First-principles data

Crystal, Symmetry, Case, experimental value, Theory, Remark, Result
Ca2Ag intermetallic, I4/mmm, -, -, BLYP, -, theoretical band-gap energy 0.00 eV
ZrTa2NbB4, Pmm2, -, -, WC, -, theoretical band-gap energy 0.00 eV
Ga3AlN4, Amm2, -1.5% uniaxial strain along [001], -, GGA-PBEsol, -, strain energy per atom 1.306 meV atom⁻¹; uniaxial normal stress (compression negative) -2.397 GPa
TaAg3S3Te, R3m, -, -, GGA-PBEsol, -, zero-frequency electronic refractive index (directional average) 2.395; birefringence n∥ − n⊥ relative to the optic axis -0.063
Co2NiAl intermetallic, P4/mmm, -, -, MACE-MPA-0 (machine-learned potential), without LO-TO splitting, highest phonon wavenumber at q = 0 (without LO–TO splitting) 311 cm^-1
strontium bismuth selenide SrBiSe3, C2/m, -, -, TASK, -, conduction-band effective mass 0.30 m0
samarium osmium germanide SmOsGe3, I4mm, on the lattice of LaOsGe3, -, r²SCAN, -, density of states within about 0.2 eV of the Fermi energy 0.843 states/eV per atom; spin polarization near EF 53.77 %; maximum local spin moment 5.286 Bohr magnetons
Cu2Sb-type MnAlGe, P4/nmm, +2% uniaxial strain along [001], "unstrained MnAlGe (P4/nmm): ordered moment 1.4 μB (powder, for Mn, neutron diffraction)", r²SCAN, -, density of states within about 0.2 eV of the Fermi energy 0.325 states/eV per atom; spin polarization near EF 48.97 %; maximum local spin moment 2.646 Bohr magnetons; strain energy per atom 4.317 meV atom⁻¹; uniaxial normal stress (compression negative) 4.431 GPa
Mn3Sn intermetallic, P4mm, -, -, PBEsol+DMFT, -, largest lasting magnetic moment of any d shell in the paramagnetic regime 2.632 Bohr magnetons; max. d-shell μ_inst 3.055 Bohr magnetons
Al4Ga2N3As3, Pmm2, -, -, GGA-PBEsol, without LO-TO splitting, highest phonon wavenumber at q = 0 (without LO–TO splitting) 616 cm^-1
AlGaZnS3O, P1, -, -, HSE, -, ΔEf -1.27 eV per atom
Cu3Zn intermetallic, P-6m2, -, -, HSE, -, density of states within about 0.2 eV of the Fermi energy 0.239 states/eV per atom; Fermi velocity averaged over the Fermi surface 11.43 10⁵ m/s
SnSi3Ge4, P3m1, at 1.5 GPa, -, WC, -, theoretical band-gap energy 0.00 eV
zinc-blende gallium antimonide, -, +1.2% shear strain between [001] and [110], "unstrained GaSb (zincblende, F-43m): band gap 0.75 eV (300 K)", SCAN, -, theoretical band-gap energy 0.00 eV
TaV2W3, Amm2, on the lattice of TaNb2W3, -, GGA-PBEsol, -, density of states within about 0.2 eV of the Fermi energy 0.945 states/eV per atom; direction-averaged resistivity scaling figure of merit (ρ0λ) 7.733 10⁻¹⁶ Ω m²
B2Al4P3As3, P3m1, -, -, r2SCAN+D4, doubtful, average electronic part of the relative permittivity 8.857; zero-frequency electronic refractive index (directional average) 2.976